DFT results

With r²SCAN, we obtain for Cs2AgVS4 (Fddd) a bulk modulus of 17 GPa.
Calculations on orthorhombic TiMoGa6 (Cmcm, no. 63) with r²SCAN yield a bulk modulus of 119 GPa.
Calculations on NaRh3O6 (C2/m) with r²SCAN yield a bulk modulus of 61 GPa.
With r2SCAN+rVV10, we obtain for diaspore-type ScO(OH) a bulk modulus of 113 GPa. Experimentally, ScO(OH) (Pnma) has a bulk modulus of 101 GPa (powder, in situ X-ray diffraction to 4.12 GPa).
Calculations on NiSb2O6 (P42/mnm) with r2SCAN+U yield a bulk modulus of 202 GPa.
With r2SCAN+rVV10, we obtain for Na2ZrSnS4 (P2/c) a bulk modulus of 48 GPa.
With r²SCAN, we obtain for orthorhombic PrBO3 (Pnma, no. 62) a bulk modulus of 120 GPa.
With r²SCAN, we obtain for monoclinic Zr2Nb3AlGeSi2 (P2_1, no. 4) a bulk modulus of 166 GPa.
With r²SCAN, we obtain for AlTcN2 (P-4m2) a bulk modulus of 223 GPa.
With r²SCAN, we obtain for monoclinic Sc3ZrO6 (P2_1/m, no. 11) a bulk modulus of 200 GPa.
With r²SCAN, we obtain for TiFeSb (P42/mmc) a bulk modulus of 94 GPa.
Calculations on orthorhombic CoTeSe (Pbca, no. 61) with r²SCAN yield a bulk modulus of 80 GPa.
With r²SCAN, we obtain for triclinic TiV47Ga15BC16 (P1, no. 1) a bulk modulus of 197 GPa.
With r²SCAN, we obtain for Th3Pd2Ge4 (C2/m) a bulk modulus of 118 GPa.
With r²SCAN, we obtain for Mg15SnTe16 (I-43m) a bulk modulus of 36 GPa.
Calculations on cubic Li2Fe3Ir8Al3 (Pm-3m, no. 221) with r²SCAN yield a bulk modulus of 233 GPa.
With r²SCAN, we obtain for CaLaGe3 (Fddd) a bulk modulus of 53 GPa.
With r2SCAN+rVV10, we obtain for trigonal CoTe2 (P-3m1, no. 164) a bulk modulus of 54 GPa.
With r²SCAN, we obtain for Ni3W7O20 (C2/m) a bulk modulus of 247 GPa.
With r²SCAN, we obtain for rhombohedral Ir8O (R-3m, no. 166) a bulk modulus of 285 GPa.
Calculations on monoclinic Zn2Al2Te5 (C2, no. 5) with r2SCAN+rVV10 yield a bulk modulus of 37 GPa.
With r²SCAN, we obtain for triclinic LiCu4Mg5(SO4)5F5 (P-1, no. 2) a bulk modulus of 62 GPa.
With r²SCAN, we obtain for tetragonal Ti4Fe3Hg2 (I4/mmm, no. 139) a bulk modulus of 94 GPa.
With r2SCAN+rVV10, we obtain for marcasite-type RuSb2 (Pnnm, no. 58) a bulk modulus of 131 GPa.